First-principles data

Within r2SCAN+U, K1 Nb1 O6 W1 (Ima2) is found to have a formation energy of -2.60 eV per atom.

Within r2SCAN+rVV10, Cd4SiAs4 (P-421c) is found to have a density ρ of 6.36 g cm⁻³, a formation energy with respect to competing phases of 95 meV per atom and a cohesion energy of 2.56 eV per atom.

Within HSE06 with spin-orbit coupling, PbF2 (Fm-3m) is found to have an offset of the lowest direct bandgap above the fundamental bandgap (HSE06 hybrid functional with spin–orbit interaction) of 0.13 eV and a SOC-induced band gap narrowing (HSE06) of 0.39 eV.

Within DFT (r2SCAN), Se6S2 (Fddd) is found to have a B_0 of 6 GPa.

Within Boltzmann equation in PET-MAD, on a structure that the potential relaxed and DFT didn't, Ac1 Al2 La1 O6 (P4/mmm) (temperature: 300) is found to have a direction-averaged lattice thermal conductivity at 300 K from the phonon BTE with a machine-learning interatomic potential of 12.04 W/(m K), a lattice thermal conductivity (LTC) along the highest-LTC direction, MLFF-based BTE, 300 K of 12.37 W/(m K), a min. principal κ_L (300 K, BTE, MLIP) of 11.88 W/(m K), a max/min LTC anisotropy at 300 K (MLIP-BTE) of 1.04, an average isotopically pure lattice thermal conductivity at 300 K (BTE, machine-learning potential) of 12.06 W/(m K) and a mean frequency-normalised phonon linewidth at 300 K from MLIP-based Boltzmann transport of 1.90 %.

Within r2SCAN+rVV10, Au3 Lu3 Sb4 (I-43d) is found to have a density ρ of 11.51 g cm⁻³, a formation energy with respect to competing phases of -17 meV per atom and a cohesion energy of 4.44 eV per atom.

Within hybrid DFT (HSE06), P4 Ru1 Ti1 (P2/m) is found to have a cell volume per atom of 15.3 Å³/atom.

Within DFT (r2SCAN), Ge1 Li1 (P4/mmm) is found to have a lowest optical phonon frequency at Γ of 240 cm⁻¹ and a frequency of the highest optical mode at q = 0 neglecting LO–TO splitting of 357 cm⁻¹.

Within DFT (r2SCAN), Ge2 N10 Nb2 Sc4 Ti1(0001) (P-3m1) is found to have a work function φ of 4.89 eV.

Within hybrid DFT (HSE06), La9 O24 Sc7 (P-1) is found to have a calculated electronic band gap E_g with SOC included of 5.60 eV.

Within DFT (r2SCAN), Ca1 Co2 Sb3 Ti1 V1 (P3m1) is found to have a modulus of rigidity of 54 GPa and a Young modulus of 136 GPa.

Within r2SCAN+rVV10, La7AcO8Te2Se2 (Amm2) is found to have a total magnetic moment per atom of 0.00 Bohr magnetons per atom.

Cd1 Cs2 Mo4 O16 Ti1 (P-1) was studied in DFT (r2SCAN), where its total magnetic moment per atom equals 0.00 Bohr magnetons per atom.

La2 O10 Se3 (C2/c) was studied in DFT (r2SCAN), where its formation energy equals -1.94 eV per atom.

Within DFT (r2SCAN), Ge3 Li2 Na3 (P63/mcm) is found to have a calculated band gap E_g of 0.00 eV.

ordered Mg0.25Hg0.25Cd0.5Se(001) (I-42m) was studied in r2SCAN+rVV10, where its specific surface energy equals 0.59 J/m².

Nb2 S1 Tc1 (P21/m) (no spin) was studied in DFT (r2SCAN), where its formation energy equals -0.62 eV per atom.

CaY3O2N2 (P4/mmm) was studied in DFT (r2SCAN), where its calculated band gap E_g equals 0.00 eV.

Ag2 Cd1 Si1 Te4 (Pmn21) was studied in hybrid DFT (HSE06), where its calculated band gap E_g equals 1.16 eV.

Within r2SCAN+U, 2H-CuFeO2 (P63/mmc) is found to have a ν (strongest IR line) of 345 cm⁻¹, an I_IR of the most intense line of 1984 km/mol per formula unit, a total integrated infrared absorption intensity per unit volume of 57.24 km/mol per Å³, a strongest IR peak intensity normalized to the sum of all IR intensities of 76 % and a frequency of the highest optical mode at q = 0 neglecting LO–TO splitting of 729 cm⁻¹. In the lab, CuFeO2 (delafossite 3R rhombohedral, R-3m) shows a highest zone-centre phonon of 692 cm⁻¹ (single crystal, 300 K, polarized micro-Raman).

Within r2SCAN+rVV10, Ac1 Sb1 (Fm-3m) is found to have a cell volume per atom of 38.8 Å³/atom.

Si2 Te3 (C2/c) was studied in strained cells' levels (r2SCAN, without spin-orbit coupling), where its conduction-band deformation potential equals 1.0 eV.

Within DFT (r2SCAN), Ge1 Li1 Zn1 (P-6m2) is found to have a ρ(300 K) for 8 nm × 8 nm wire from r2SCAN of 34.6 μΩ·cm.

In1 Lu1 S2 (R-3m) was studied in r2SCAN+rVV10, where its B_0 equals 51 GPa.